Simulation summary

| formula | symmetry | system | functional | remark | bulk modulus [GPa] | lab value |
|---|---|---|---|---|---|---|
| MoSeTe | R3m | - | SevenNet-0+D3(BJ) (machine-learned potential) | - | 53 | - |
| NbP | P6_3/mmc, no. 194 | starting from the NiAs-type structure | PBE | - | 185 | NbP (I41md): bulk modulus 207 GPa (synchrotron XRD in a diamond anvil cell) |
| CsMoF3 | Pm-3m | - | CHGNet 0.3.0 (machine-learned potential) | - | 70 | - |
| Li2InGa2As | P3m1 | - | PET-OMAD-S (machine-learned potential) | - | 47 | - |
| CrTiPb2O6 | P4/mmm, no. 123 | - | PET-OMat-S (machine-learned potential) | - | 156 | - |
| Si15C | Amm2, no. 38 | - | SevenNet-0 (machine-learned potential) | - | 87 | - |
| Cu2BaS2 | I4/mmm, no. 139 | - | r2SCAN | - | 72 | - |
| ScCu | Pm-3m | on the lattice of ScAg | MACE-MPA-0 (machine-learned potential) | - | 44 | - |
| Pt | Fm-3m, no. 225 | - | PBEsol | - | 290 | bulk modulus 277 GPa (isothermal) |
| LiCl | F-43m | - | SevenNet-0 (machine-learned potential) | - | 22 | LiCl (Fm-3m): bulk modulus 31.5 GPa (single crystal, 298 K, single-crystal elastic constants) |
| GeSi4 | R-3m, no. 166 | - | GFN1-xTB (tight binding) | - | 82 | - |
| B1 HfN | - | - | PET-OMAD-S (machine-learned potential) | - | 264 | bulk modulus 306 GPa (rock salt) |
| Ag | Fm-3m | - | PBEsol | doubtful | 120 | bulk modulus 101 GPa (fcc, 298 K) |
| ZnCdMg2Te4 | Pm, no. 6 | - | PBE | - | 36 | - |
| cubic SnBaO3 | - | - | optB88-vdW | - | 116 | bulk modulus 145.8 GPa (polycrystal, 95% dense, ultrasonic pulse-echo) |
| PdCoFe2 | P4/mmm, no. 123 | - | SevenNet-l3i5 (machine-learned potential) | doubtful: it relaxed to a cell whose proportions differ from the given one's by over 8% | 148 | - |